{"formula": "BiP₂", "sg": "P2₁/m", "xc": "PBE+D3(BJ)", "formation energy per atom [eV per atom]": 0.14}
{"formula": "AgCu₂Sn", "sg": "P6̄m2", "xc": "r2SCAN", "formation energy per atom [eV per atom]": 0.21}
{"formula": "m-hafnium oxide", "xc": "LDA", "remark": "doubtful: it includes the strain energy of another functional's geometry", "formation energy per atom [eV per atom]": -4.02, "lab value": "formation enthalpy = -1144.7 kJ/mol (monoclinic, 298 K)"}
{"formula": "W3MoSe4Te4", "sg": "Pm", "xc": "r2SCAN+rVV10", "formation energy per atom [eV per atom]": -0.34}
{"formula": "Hf7Fe3B2C6", "sg": "P6/mmm", "xc": "PBE", "formation energy per atom [eV per atom]": -0.21}
{"formula": "HfSnSi₂O₈", "sg": "I4̄m2", "xc": "MACE-MPA-0 (machine-learned potential)", "formation energy per atom [eV per atom]": -2.79}
{"formula": "In₂GaAlO₆", "sg": "P6̄m2", "xc": "PW91", "formation energy per atom [eV per atom]": -2.00}
{"formula": "SnSi₂CGe₂", "sg": "P3m1", "xc": "rev-vdW-DF2", "remark": "doubtful: it includes the strain energy of another functional's geometry", "formation energy per atom [eV per atom]": 0.56}
{"formula": "lithium aluminate (LiAlO₂)", "sg": "P3m1", "xc": "MACE-MPA-0 (machine-learned potential)", "formation energy per atom [eV per atom]": -2.62, "lab value": "LiAlO2 (P41212): formation enthalpy = -1190 kJ/mol, or -3.08 eV/atom (298 K, Kubaschewski's thermochemical tables)"}
{"formula": "monoclinic germanium phosphide", "xc": "LAK", "remark": "doubtful: it includes the strain energy of another functional's geometry", "formation energy per atom [eV per atom]": 0.01, "lab value": "formation enthalpy = -21 kJ/mol (298.15 K)"}
{"formula": "Li₆O₂ClBr", "sg": "P4/mmm", "xc": "SevenNet-0 (machine-learned potential)", "formation energy per atom [eV per atom]": -1.78}
{"formula": "In₄PAs₂Sb", "sg": "Pmm2", "xc": "r2SCAN", "remark": "doubtful: it includes the strain energy of another functional's geometry", "formation energy per atom [eV per atom]": -0.32}